{"compound": "sodium trititanate (Na2Ti3O7)", "space_group": "P2_1/m, No. 11", "method": "PBEsol", "ΔHf [eV/atom]": -2.84, "observed": "formation enthalpy = -850 kcal/mol (298 K)"}
{"compound": "Ni2MnIn", "space_group": "Fm-3m", "method": "BEEF-vdW", "ΔHf [eV/atom]": -0.13, "observed": "formation enthalpy = -0.254 eV per atom (give or take 0.021, by direct reaction calorimetry)"}